Calculated properties

## Ta2AuAg [Pmma]
PET-OMAD-S (machine-learned potential) results
volume: 17.2 Å³/atom

## Ga3Pt5 [Pbam, No. 55]
PBEsol results
volume: 14.7 Å³/atom
measured: Ga3Pt5 (Cmmm): volume 14.74 Å³/atom (diffraction)

## ordered Hf0.5Zr0.5Fe2 [F-43m, No. 216]
r2SCAN+rVV10 results
volume: 14.5 Å³/atom

## Ca3Ga2O6 [I4/mmm], +2% uniaxial strain along [100]
r2SCAN results
volume: 12.4 Å³/atom

## Bi2O6PdSr [R3, No. 146]
r2SCAN results
volume: 15.0 Å³/atom

## TaNb6Co6 [R-3m], +0.75% biaxial strain in the (10-10) plane
SevenNet-l3i5 (machine-learned potential) results
volume: 14.6 Å³/atom

## carbon tetrabromide [I-42m, No. 121]
r2SCAN+D3(BJ) results
volume: 29.9 Å³/atom
measured: CBr4 (C2/c): volume 31.88 Å³/atom (diffraction)

## ZnAl2O4 spinel [Fd-3m], -0.5% uniaxial strain along [110]
PBEsol results
volume: 9.5 Å³/atom
measured: unstrained ZnAl2O4 (Fd-3m): volume 9.44 Å³/atom (diffraction)

## CuInSn [Fmm2, No. 42]
PBEsol results
volume: 20.8 Å³/atom

## Zr4CuZnGa2 [R-3m]
r2SCAN results
volume: 18.3 Å³/atom

## oxide argyrodite BrLi6O5P
PBEsol results
volume: 10.9 Å³/atom

## ruthenium metal, under uniaxial strain of -1.5% in the [11-20] direction
OFR2 results
volume: 13.3 Å³/atom
measured: unstrained Ru (P63/mmc): volume 13.57 Å³/atom (diffraction)

## SrCo3 [R-3m]
HSE06 results
volume: 20.7 Å³/atom

## FGeH5Rb2 [I4mm, No. 107]
PET-MAD-S 1.6 (machine-learned potential) results
volume: 16.3 Å³/atom

## Co6TaTi5 [Cmmm, No. 65]
PET-OMat-S (machine-learned potential) results
volume: 13.5 Å³/atom

## BrC7F4N [Pna2_1, No. 33], 1 GPa
LDA results
volume: 12.1 Å³/atom
measured: BrC7F4N (Pna21) at ambient pressure: volume 14.34 Å³/atom (180 K, diffraction)

## marcasite iron(II) disulfide, under uniaxial strain of +1.2% in the [010] direction
r2SCAN results
volume: 13.6 Å³/atom
measured: unstrained FeS2 (Pnnm): volume 13.61 Å³/atom (diffraction)

## AuPd4Sb [R-3m, No. 166]
r2SCAN results
volume: 19.1 Å³/atom

## TaNi [Pm-3m]
optB88-vdW results
volume: 14.5 Å³/atom

## antifluorite K2ReCl6 [Fm-3m], +3% uniaxial strain along [001]
MACE-MPA-0 (machine-learned potential) results
remark: not the ground state
volume: 29.5 Å³/atom
measured: unstrained K2ReCl6 (Fm-3m): volume 26.64 Å³/atom (diffraction)

## MoS2Te2Ti [P-6m2, No. 187]
rev-vdW-DF2 results
volume: 21.6 Å³/atom

## gallium antimonide
SCAN results
volume: 28.4 Å³/atom

## thortveitite-type indium disilicate, under uniaxial strain of -1% in the [001] direction
MACE-MPA-0 (machine-learned potential) results
volume: 12.4 Å³/atom
measured: unstrained In2Si2O7 (C2/m): volume 11.89 Å³/atom (300 K, diffraction)

## Hf6NiGa2 [P-62m]
r2SCAN results
volume: 19.1 Å³/atom

## V3Co4Ge2Si2 [Immm]
r2SCAN results
volume: 12.3 Å³/atom

## Cu2Ni7 [P-62m, No. 189]
EAM (force field) results
volume: 11.4 Å³/atom

## indium(III) antimonide [C2/m, No. 12]
PBEsol+D3 results
volume: 25.3 Å³/atom
measured: InSb (F-43m): volume 33.98 Å³/atom (diffraction)

## ordered Zr0.5Ti0.5O2 [P-42_1m, No. 113], under uniaxial strain of +2% in the [001] direction
r2SCAN+rVV10 results
volume: 11.6 Å³/atom

## Cr6V7 [R-3m, No. 166], +4.5% isotropic strain within the (0001) plane
MACE-MPA-0 (machine-learned potential) results
volume: 13.4 Å³/atom

## UCo5Si3 [P4/mmm], +2.25% biaxial strain in the (001) plane
MACE-MPA-0 (machine-learned potential) results
volume: 13.0 Å³/atom

## Cr2Ir5Ni [I4/mmm, No. 139]
r2SCAN+rVV10 results
volume: 13.3 Å³/atom

## Au2Ga2Sr [P4/nmm, No. 129], 1 GPa
r2SCAN results
volume: 21.1 Å³/atom